Simulation summary

Within PBE, CdIBr [P4/nmm, no. 129] (constrained to the PbIBr lattice) is found to have a mean distance to the closest neighbouring atom of 3.318 Å and a mean bond length between the Cd site and its 8 nearest neighbours of 3.339 Å.
NiAs-type MnSe [P6_3/mmc, no. 194] was studied in r2SCAN (remark: without LO-TO splitting), where its highest phonon wavenumber at q = 0 (without LO–TO splitting) equals 217 cm⁻¹.
In the lab, NiWO4 (P2/c) shows an ordered moment of 2.25 μB (single crystal, for Ni, single-crystal neutron diffraction). wolframite NiWO4 (moments aligned ferromagnetically) was studied in BLYP, where its largest local magnetic moment (spin contribution) equals 1.536 μ_B.
In experiments on Sn (diamond cubic (alpha-Sn), Fd-3m), the highest zone-centre phonon is 198 cm⁻¹ (film, 300 K, Raman spectroscopy). Within PET-OMAD-S (machine-learned potential), alpha-Sn (remark: without LO-TO splitting) is found to have a highest phonon wavenumber at q = 0 (without LO–TO splitting) of 183 cm⁻¹.
Measurements on ZnO (P63mc) find a Poisson's ratio of 0.345 (isotropic average of measured elastic constants) and a longitudinal speed of sound of 6350 m/s. Measurements on ZnO (wurtzite, P63mc) find a Debye temperature of 400 K (300 K). Measurements on ZnO (zincite, P63mc) find a transverse speed of sound of 2.95 km/s. Within rigid-ion Morse (force field), ZnO [P42/mnm] is found to have an elastic constant C44 of 34.84 GPa, a Hill-averaged Poisson ratio of 0.401, an isotropic aggregate V_P of 5.630 km/s, a polycrystalline transverse sound velocity of 2.285 km/s and a Debye temperature Θ_D from the average sound velocity of 335.1 K.
Zr5S9Se [P3m1] was studied in PBE+D3(BJ), where its average volume per atom equals 22.0 Å³ per atom.
Within PET-OMAD-S (machine-learned potential), La2RuAlO6 [P4/mmm] (at 12 GPa) is found to have an average volume per atom of 10.9 Å³ per atom.
Ti2Si3C5 [R3m, no. 160] (-1.2% equibiaxial strain in (0001)) was studied in PET-OMat-S (machine-learned potential), where its ΔE vs. the undeformed cell equals 4.390 meV/atom and its avg. in-plane stress (+ = tension) equals -5.161 GPa.